Simulation summary

[BEEF-vdW] W3MoC4 (Pmm2): volume per atom = 10.5 Å³/atom
[BEEF-vdW] Ga4NP2As (Cm), +2.4% biaxial strain in the (001) plane: volume per atom = 19.7 Å³/atom
[PET-MAD-S 1.6 (machine-learned potential)] Ca2VAsO7 (Cm), +1% [100] uniaxial strain: volume per atom = 14.6 Å³/atom
[GGA-PBEsol] HfRhNiCu (Pmmm), (001)-plane biaxial strain: +0.8%: volume per atom = 13.7 Å³/atom
[HSE06 hybrid DFT] Na2AgAsO4 (I-4): volume per atom = 14.3 Å³/atom
[r2SCAN-L] Y3NiAl5 (P-62m): volume per atom = 19.8 Å³/atom
[SOGGA] MgZn3S3Se (R3m): volume per atom = 20.6 Å³/atom
[DFT-LDA] MgZn4Se5 (I-4): volume per atom = 22.4 Å³/atom
[GGA-PBEsol] Zn2InNO2 (Cmc21): volume per atom = 13.0 Å³/atom
[r2SCAN+D3(BJ)] ZnV2O6 (zinc metavanadate) (Amm2), at a pressure of 2 GPa: volume per atom = 14.3 Å³/atom [expt.: ZnV2O6 (C2) at ambient pressure: volume = 11.07 Å³/atom (diffraction)]
[GGA-PBEsol] Al4PAs2Sb (I-42m): volume per atom = 23.7 Å³/atom
[r2SCAN meta-GGA] Y3Sc2AlN6 (P3m1): volume per atom = 12.5 Å³/atom
[r2SCAN meta-GGA] zinc-blende SiGe (F-43m), +1.5% uniaxial strain along [110]: volume per atom = 21.5 Å³/atom
[MACE-MPA-0 (machine-learned potential)] Sc2Ru3Ir (R-3m): volume per atom = 16.6 Å³/atom
[DFT-LDA] CdZnSe2 (P-4m2), (001)-plane biaxial strain: -2%: volume per atom = 23.8 Å³/atom
[HSE06+D3] Li2ZrCl6 (lithium hexachlorozirconate) (R-3): volume per atom = 23.3 Å³/atom
[GGA-PBEsol] Al6GaP4As3 (R3m): volume per atom = 21.4 Å³/atom
[HSE03] Sc3Pd2Ni (P4/mmm): volume per atom = 17.2 Å³/atom
[r2SCAN meta-GGA] BaPd3Au2 (P6/mmm): volume per atom = 20.5 Å³/atom
[r2SCAN meta-GGA] CaLaAu4 (Imm2): volume per atom = 23.2 Å³/atom
[r2SCAN meta-GGA] Sn4PbGeSi2 (Cm), (001)-plane biaxial strain: -1.5%: volume per atom = 29.4 Å³/atom
[GGA-PBEsol] Sr2BeAs2 (Cmc21): volume per atom = 25.7 Å³/atom
[BLYP] Ta2Nb2Ru (I4/mmm): volume per atom = 17.9 Å³/atom
[HSE06 hybrid DFT] cubic Laves phase TaCr2, +1% [111] uniaxial strain: volume per atom = 13.5 Å³/atom [expt.: unstrained TaCr2 (P63/mmc): volume = 14.11 Å³/atom (diffraction)]
[MACE-MPA-0 (machine-learned potential)] Ge3Sn5 (R3m): volume per atom = 31.0 Å³/atom
[GGA-PBEsol] Ga2AlP2As (I-4m2), at 1 GPa: volume per atom = 20.8 Å³/atom
[GGA-PBEsol] BeCd3Se2Te2 (Cmm2): volume per atom = 27.7 Å³/atom
[GGA-PBEsol] BeSiP2 (I-42d): volume per atom = 16.5 Å³/atom
[r2SCAN meta-GGA] Ca2MgY3Te3Se3 (Cm): volume per atom = 26.8 Å³/atom
[r2SCAN+D3(BJ)] 1T-PdSe2 (P-3m1), at 4 GPa: volume per atom = 18.7 Å³/atom [expt.: PdSe2 (Pbca) at ambient pressure: volume = 21.20 Å³/atom (diffraction)]
[GGA-PBEsol] SrS2 (C2/c): volume per atom = 24.5 Å³/atom
[HSE12s] MAX-phase Hf2SnN: volume per atom = 16.6 Å³/atom